RuCuBi2O6 (ruthenium copper bismuth oxide) [R3, no. 146], under 2 GPa pressure
functional: PBEsol
remark: not the ground state
lattice constant a: 5.614 Å
density: 9.286 g/cm³
mean distance to the nearest neighbour: 2.055 Å
shortest distance from Ru to its first shell of neighbours: 1.965 Å
longest distance from Ru to its first shell of neighbours: 1.993 Å
change in volume: -7.222 %

SrPtGe3 (strontium platinum germanide) [I4mm, no. 107], under uniaxial strain of +3.6% in the [001] direction
functional: HSE06
remark: without LO-TO splitting
highest zone-center phonon: 215 cm⁻¹

Hf2Ir [I4/mmm]
functional: optPBE-vdW
formation energy: -0.70 eV per atom

Rb3ScAl2Sb3H3 [R3]
functional: HSE06
volume: 28.6 Å³ per atom

Ti-Nb-Mo-Al compound TiNbMoAl [P4mm, no. 99], [001]–[110] shear strain: +5.4%
functional: PBEsol
density of states within about 0.2 eV of the Fermi level: 0.484 states/eV per atom
mean Fermi velocity: 2.921 10⁵ m/s
energy relative to the unstrained cell: 11.45 meV/atom
shear stress: 4.204 GPa

Pt-Cd compound Pt4Cd [R-3m, no. 166]
functional: OFR2
volume: 15.7 Å³ per atom

TaV3WRu [Imm2]
functional: PET-OMat-S (machine-learned potential)
shear modulus (Hill average): 82.15 GPa
Young's modulus (Hill average): 218.9 GPa
highest zone-centre vibration of the computed cell: 302.9 cm⁻¹
energy of mixing from Ta4WRu and V4WRu in the P4/mmm structure: 33.77 meV/atom
Poisson's ratio (Hill average): 0.332
longitudinal speed of sound in a polycrystal: 5.304 km/s

MgAu2F8 (magnesium gold fluoride) [C2/m, no. 12]
functional: HSE06+D3(BJ)
volume: 14.0 Å³ per atom
experiment: MgAu2F8 (P21/c): volume 14.02 Å³/atom (diffraction)